DFT results

- CoNiGe4 (R-3m): LDA lowest optical phonon at the zone centre (negative if imaginary) 75.19 cm⁻¹
- RbAu4Tl6 (P-6m2): PBEsol computed band gap 0.0 eV
- GaSbP2 (Ima2), on the lattice of GaAlP2: PBEsol mean distance to the nearest neighbour 2.425 Å, mean distance from the Sb site to its 4 nearest neighbours 2.693 Å
- Au4Li (R-3m): RPBE formation energy -0.2 eV/atom
- ordered Ta0.5Nb0.5P (Imm2), (001) plane strained biaxially by +3%, remaining dimensions unchanged: HSE06 (remark: doubtful: the step to a band edge, which was taken from another method's bands, may not hold here) computed band gap 0.2 eV
- GaAlB2N4 (P3m1): PBEsol density of states within about 0.2 eV of the Fermi level 0.349 states/eV per atom
- BaSrHfTiO6 (Pmm2): PBEsol computed band gap 2.5 eV
- W2Mg3 (Fmmm): RPBE density of states within about 0.2 eV of the Fermi level 0.480 states/eV per atom
- lithium calcium silicate (P3121), uniaxial strain ε = +2.4% along [0001]: PBEsol mean electron effective mass 0.62 m_e
- Mo3InTe3 (P63/m), +2% uniaxial strain along [11-20], other dimensions held: PET-OMAD-S (machine-learned potential) lowest optical phonon at the zone centre (negative if imaginary) 31.76 cm⁻¹
- wurtzite lithium bromide, -4.5% strain along the [1-100] axis, no transverse cell relaxation: GW (G₀W₀@PBE) computed smallest direct gap 7.427 eV; vs experimental value: unstrained LiBr (NaCl structure, Fm-3m): band gap = 7.6 eV
- θ-tantalum nitride (P-6m2): MS2 volume 11 Å³/atom; vs experimental value: volume = 10.78 Å³/atom (diffraction)
- Nb2CrFe (P4/mmm): PBEsol (remark: doubtful) largest spin moment on one atom 0.554 μB
- Fe2NiSi (F-43m), at 5 gigapascals: MS2 net magnetic moment 1.2 μB/atom; vs experimental value: Fe2NiSi (inverse Heusler, Hg2CuTi type, F-43m) at ambient pressure: saturation moment per atom = 1.025 μB (SQUID magnetometry)
- Ta2NbCrV2C4 (Pm): PBE mean distance from the Cr site to its 3 nearest neighbours 1.976 Å
- VCoSi (F-43m): GW (G₀W₀@PBEsol) computed band gap 0.8 eV
- barium aluminum niobate (Fm-3m): RPBE bulk modulus 147 GPa
- ordered Al0.5Ga1.5O3 (Cm): PBE volume 11 Å³/atom
- ordered Ge1.5Si1.5N4 (Pm): MACE-MPA-0 (machine-learned potential) volume 12 Å³/atom
- ZrV3N4 (Cmmm): PET-OMat-S (machine-learned potential) (remark: not the ground state) shear modulus (Hill average) 138.8 GPa, Young's modulus (Hill average) 354.7 GPa, Poisson's ratio (Hill average) 0.278, longitudinal speed of sound in a polycrystal 8.361 km/s, transverse speed of sound in a polycrystal 4.639 km/s, elastic Debye temperature 722.5 K
- GeSi5 (P3m1): HSE06@PBE computed band gap 1.1 eV
- Sr6N2BiSb (Fm-3m): PET-OMAD-S (machine-learned potential) (remark: without LO-TO splitting) highest zone-center phonon frequency 412 cm-1
- ordered W0.5Mo0.5C (Pmm2), +2.25% [100]/[010] shear strain: PBE computed band gap 0.0 eV; vs experimental value: unstrained W0.5Mo0.5C (hexagonal, P-6m2): band gap = 0 eV (a metal, no gap)
- SnSi3Ge4 (I-42m), +3.6% shear strain between [001] and [110]: GFN1-xTB (tight binding) (remark: without LO-TO splitting) highest zone-center phonon frequency 354 cm-1
- scandium oxysulfide (P63/mmc), uniaxial strain ε = +1.5% along [1-100]: PBEsol lattice constant a 3.544 Å, lattice constant c 12.41 Å, density 3.827 g/cm³, mean distance to the nearest neighbour 2.214 Å, shortest distance from Sc to its first shell of neighbours 2.094 Å, longest distance from Sc to its first shell of neighbours 2.141 Å; vs experimental value: unstrained Sc2O2S (hexagonal, P63/mmc): a = 3.527 Å
- MgGd2Ge2 (P4/mbm), +0.5% biaxial strain in the (100) plane: SevenNet-0 (machine-learned potential) volume 23 Å³/atom; vs experimental value: unstrained MgGd2Ge2 (P4/mbm): volume = 22.77 Å³/atom (diffraction)
- α-Al2O3 (R-3c): HSEsol computed band gap 7.9 eV; vs experimental value: band gap = 9.0 eV
- ordered Mg0.5Hg0.5S (R3m), ε_biax = +1.5% in the (0001) plane: PBEsol lowest optical phonon at the zone centre (negative if imaginary) 45.82 cm⁻¹
- Ir2RhAl3 (P4/mmm): PBE volume 14 Å³/atom
- ordered In0.5Ga0.5As (P3m1), (0001) plane strained biaxially by -1.5%, remaining dimensions unchanged: PBE mean distance to the nearest neighbour 2.521 Å, shortest distance from As to its first shell of neighbours 2.480 Å, longest distance from As to its first shell of neighbours 2.664 Å
- PdCoGe2 (Pmm2): PBEsol density of states at the Fermi level 0.633 states/eV per atom, mean Fermi velocity 2.971 10⁵ m/s, spin polarisation near the Fermi level -51.84 %, largest spin moment on one atom 0.272 μB
- Sn2SSe, sheet: SCAN ionization energy 4.4 eV